[r²SCAN+rVV10] Cu(111) with 1.1 I per nm² on its terrace, etch step *Cu + *I → CuI(g) (the Cu is an adatom, and takes I from the terrace), 0.88 nm² cell: ZPE correction to the activation energy = -0.01 eV, zero-point contribution to ΔE_rxn to the separated products = -0.02 eV
[PBE0-D3(BJ)//ωB97X-D3(BJ)] gas-phase dissociative electron attachment e⁻ + SeCl(OEt) → Se(OEt)⁻ + Cl (remark: not checked against measurements): thermochemical threshold at 0 K = 0.93 eV
[r²SCAN] Ru (elemental ruthenium) (space group P6₃/mmc, #194), cleavage through a sheet of Cu on Ru sites in the (0001) plane, 3.95 Cu atoms/nm² (1 per 4 primitive surface cells), charge-neutral supercell, cleaved between atomic layers 2.13 Å apart (remark: not checked against measurements): W_sep(with Cu) − W_sep(pure) per Cu atom for rigid cleavage = -1.08 eV, theoretical cohesive strength for rigid-block separation = 35.3 GPa, relative change in cohesive strength (peak traction) vs. the pure crystal = -10.8 %
[r²SCAN] interfacial N at coincident Mo(110)/Ti(0001), one solute per 1.05 nm² of interface, lattice-matched at 15:14 surface cells with a 0.4° twist, mismatch strain of 1.4% and -0.6% taken up by Ti (remark: not checked against measurements; an idealized interface, with no sites tried inside the Ti; the partner has distorted; the host has moments that may be an artifact): ΔE_FS of an interstitial solute, bulk Mo site to Mo fracture surface (negative if bound) = -2.51 eV
[r²SCAN+rVV10] Sm-doped orthorhombic Pbcn HfO₂ with 6.25% of cation sites doped and charge-compensating O vacancies on 1.56% of O sites, fully relaxed, single Hf₃₀Sm₂O₆₃ SQS: unit-cell volume per cation site = 36.39 Å3
[RPBE//rev-vdW-DF2] monoclinic copper difluoride (remark: open d shells are described poorly without a U; only collinear orders in a small cell were searched): total magnetization per formula unit = 0.00 μ_B, largest local moment = 0.63 μ_B [experiment: ordered moment 0.75 μB (for Cu, at 1.9 K, by neutron diffraction, on a powder)]
[r²SCAN ΔSCF on r²SCAN+rVV10 geometries] bare Ge(100), with buckled dimers (p(2×2)), C atom (bonded to H and 2 C; one of 3 alike) of intact adsorbed pyridine, coverage 0.78 per nm² (remark: not checked against measurements): initial-state part of the C 1s shift (relative to C bonded to H and 2 C in gaseous pyridine, 1.39 and 1.39 Å from its heavy neighbours) = 1.69 eV
[optB88-vdW//rev-vdW-DF2] reaction N₂H₄* + Cl* → NH₂NH* + HCl* on the Ni(111) surface (remark: the same calculation in rev-vdW-DF2 missed its lab check; probably too high; only an estimate, as no saddle converged): E_TS − E_IS, with the reactants adsorbed separately as the initial state = 1.36 eV